CsK3Cl4 (space group R-3m) was studied in PBE, where its computed band gap equals 4.9 eV. An isolated sheet of MnCdCl4 (-1% uniaxial strain in its plane, at right angles to a shortest lattice vector) was studied in PBE, where its computed band gap equals 2.0 eV. When NaBr (Fm-3m) is measured, the band gap is 7.5 eV (NaCl structure, approximate value). rock-salt NaBr (space group Fm-3m) was studied in HSE06@PBE, where its computed band gap equals 5.3 eV. As measured, unstrained BN (cubic, F-43m) has a band gap of 6.0 eV. BN (space group F-43m) (-2.4% biaxial strain in the (001) plane) was studied in HSEsol, where its computed band gap equals 5.4 eV. Within PBE, hexagonal WTi6Sc (space group #187) is found to have a computed band gap of 0.0 eV. Within BLYP, trigonal GeSi2 (space group #156) is found to have a computed band gap of 0.3 eV. Within PBEsol, monoclinic Ga2InScO6 (space group #8) (+2% biaxial strain in the (001) plane) is found to have a computed band gap of 1.6 eV. tetragonal In2GaNAs2 (space group #119) was studied in PBE+D4, where its computed band gap equals 0.0 eV. Within r2SCAN, trigonal ZrSi3O8 (space group #143) is found to have a computed band gap of 5.7 eV. Within RPBE, orthorhombic MoTiS5 (space group #31) (at 4 GPa) is found to have a computed band gap of 0.0 eV. Within LDA, La2LuAlO6 (space group C2/m) (+0.8% uniaxial strain along [001]) is found to have a computed band gap of 3.7 eV. Within PBEsol, cubic SiGe7 (space group #215) (-0.8% biaxial strain in the (111) plane) (remark: doubtful: the gap is so narrow that the bands may be crossed or inverted) is found to have a computed band gap of 0.1 eV. Within GLLB-SC, trigonal Bi4SnTe7 (space group #164) is found to have a computed band gap of 0.7 eV. Within HSE06@PBE, orthorhombic Al3InSb4 (space group #25) (-2.25% biaxial strain in the (100) plane, other dimensions held) is found to have a computed band gap of 1.4 eV. As measured, CaS (Fm-3m) has a band gap of 4.43 eV (roughly, an indirect gap between Γ and X, at an unstated temperature). Within PBEsol, rocksalt CaS (space group #225) is found to have a computed band gap of 2.3 eV. An isolated sheet of TiPbBr6 (+3.2% uniaxial strain along a shortest lattice vector, other dimensions held) was studied in LDA, where its computed band gap equals 1.5 eV. As measured, Si0.5Ge0.5 (alloy, amorphous) has an optical gap of 1.45 eV (film, hydrogenated a-Si,Ge:H, about 50 at.% Ge, glow discharge, Tauc plot). Within LDA, zincblende SiGe (+2% uniaxial strain along [111], other dimensions held) is found to have a computed band gap of 0.4 eV. In experiments on GaN (P63mc), the band gap is 3.44 eV (direct). Within HSE06, hexagonal GaN (space group #194) is found to have a computed band gap of 2.4 eV. Experiment gives SnO2 (P42/mnm) a band gap of 3.5 eV (n-type electrode). Within PBE, trigonal SnO2 (space group #154) is found to have a computed band gap of 1.8 eV. rhombohedral H2PbMoO6 (space group #148) was studied in PBEsol, where its computed band gap equals 0.9 eV. KCrS2 (space group R-3m) was studied in HSE06, where its computed band gap equals 2.6 eV. PdBr2 (space group C2/c) was studied in PBE0@PBE, where its computed band gap equals 2.4 eV. monoclinic TiZrCl8 (space group #3) was studied in PBE+D3(BJ), where its computed band gap equals 2.5 eV. tetragonal Cd2Zr (space group #139) (+3% biaxial strain in the (001) plane, other dimensions held) was studied in LDA, where its computed band gap equals 0.0 eV.